Computed values

HgNaSb [P63/mmc, No. 194] | PET-MAD-S 1.6+D3(BJ) (machine-learned potential) | G_VRH: 14.25 GPa | modulus of elasticity (Hill average): 37.18 GPa | C11: 90.81 GPa | C12: 52.51 GPa | C13: 8.52 GPa | C33: 29.71 GPa
ordered Hf0.25Zr0.5Ti0.25O2 [Amm2, No. 38], at a pressure of 16 GPa | DFT (PBE) | lattice parameter a: 3.495 Å | length of lattice vector b: 6.980 Å | cell length c: 10.12 Å | crystallographic density D_x: 7.223 g cm⁻³ | average distance from each atom to its closest neighbor: 2.005 Å | minimum first-shell distance around Zr: 2.018 Å
Ni2RuSi6 [P-3m1, No. 164], +2.4% (0001) biaxial strain | LAK | D(E) averaged from about 0.2 eV below to about 0.2 eV above E_F: 0.247 states/eV per atom
spinel CdIn2O4 [Fd-3m, No. 227], +1.6% (001) biaxial strain | DFT (PBE) | energy difference ΔE with respect to the unstrained lattice: 2.854 meV/atom | direction-averaged in-plane stress σ_ip (positive for tension): 2.071 GPa
ordered AlP0.5As0.5 [Pmn21, No. 31], -0.8% (001) biaxial strain | DFT (PBEsol) (remark: without LO-TO splitting) | highest phonon wavenumber at q = 0 (without LO–TO splitting): 424 1/cm
InSb3Te6 [R3m, No. 160] | PBE+D3(BJ) | volume: 31.1 Å^3/atom
B2CoPt [Pmn21, No. 31] | MACE-MPA-0 (machine-learned potential) | B_0: 197 GPa
BN [Fmm2, No. 42], at a pressure of 1 GPa | GFN1-xTB (tight binding) | lowest zone-centre optic mode frequency (negative when imaginary): 629.9 1/cm
As3Bi2Br3Sc2 [C2/m, No. 12] | PBE+D3(BJ) | D(E) averaged from about 0.2 eV below to about 0.2 eV above E_F: 0.152 states/eV per atom
2H-SiC [P63mc] | PW91 (remark: doubtful: it includes the strain energy of another functional's geometry) | ΔE relative to R3m: 3.60 meV/atom
Y4Co9Si5 [R-3m] | DFT (PBE) | maximum spin magnetic moment on a single atom: 0.000 μ_B
CMo2N3Ti2 [Imm2, No. 44], shear strain of +6.75% between the [001] and [100] directions | DFT (PBEsol) | calculated E_g: 0.00 eV
Cu2OSe [P-6m2, No. 187], at a pressure of 6 GPa | DFT (PBE) | volume: 15.1 Å^3/atom
BiHgO2 [C2/m, No. 12] | PBE+D3(BJ) | CBM effective mass: 0.28 m_0
AlGaO3 [R3, No. 146] | DFT (PBEsol) | CBM effective mass: 0.33 m_0
Mg3ZnO4 [Pmmm], -1% uniaxial strain along [100] | GW (G0W0@PBE) | calculated E_g: 5.28 eV
NaS2 [P63/mmc, No. 194] | r2SCAN+rVV10 (remark: doubtful: it includes the strain energy of another functional's geometry) | ΔE relative to I-42d: 946.4 meV/atom
ordered Sn0.75Ge0.25O2 [Pmmm, No. 47] | BLYP+D3 | calculated E_g: 0.18 eV
ordered GaP0.25As0.75 [P3m1, No. 156] | DFT (PBEsol) | volume: 22.0 Å^3/atom
IrPt3Si4 [Pm] | DFT (PBE) | B_0: 190 GPa
spinel CoO4Rh2 | DFT (PBEsol) | calculated E_g^dir: 0.297 eV
HfO6Zr2 [P-3m1, No. 164], at a pressure of 5 GPa | DFT (PBE) | volume: 10.9 Å^3/atom
Bi2STe2, two-dimensional (2D) nanosheet, uniaxial ε = +3.6% along the shortest lattice translation | HSE06 hybrid DFT | E_vac − E_VBM: 6.00 eV
ordered RbTa0.5Nb0.5O3 [P4/mmm, No. 123] | DFT (PBE) (remark: without LO-TO splitting) | highest phonon wavenumber at q = 0 (without LO–TO splitting): 729 1/cm
MoS6TiW, two-dimensional (2D) nanosheet, uniaxially strained in-plane by -0.5%, normal to a shortest lattice vector | DFT (PBE) | in-plane transverse strain: 0.116 %
alpha-Ga2O3 [R-3c, No. 167] | DFT-LDA | crystallographic density D_x: 6.615 g cm⁻³ | average distance from each atom to its closest neighbor: 1.911 Å | lattice parameter a: 4.950 Å | cell length c: 13.31 Å | mean distance d_avg of the 6 nearest atoms from the Ga site: 1.983 Å; vs experimental value: density = 6.44 g/cm³ (alpha), a = 4.982, c = 13.433 Å (α (corundum))
Ta7Fe6 [R-3m] | DFT (PBE) | total magnetic moment per atom: 0.55 μB per atom
Fe2PtNi [P3m1], on the lattice of Ru2PtNi | DFT (PBE) (remark: doubtful) | ħω_p,c: 4.269 eV
Co3Mn3Sn2 [P-4m2, No. 115] | DFT (PBEsol) | volume: 13.3 Å^3/atom
B3 AlSb, -2.4% (001) biaxial strain | PET-MAD-S 1.6+D3(BJ) (machine-learned potential) (remark: without LO-TO splitting) | highest phonon wavenumber at q = 0 (without LO–TO splitting): 321 1/cm; vs experimental value: unstrained AlSb (F-43m): highest zone-centre phonon = 319 cm⁻¹ (infrared reststrahlen reflectivity)
AsBiGaIn [P3m1, No. 156], +1% (11-20) biaxial strain | PET-OMat-S (machine-learned potential) | volume: 32.1 Å^3/atom
GaO3Y [R-3c, No. 167], with the lattice vectors of YAlO3 | DFT (PBE) (remark: without LO-TO splitting) | highest phonon wavenumber at q = 0 (without LO–TO splitting): 788 1/cm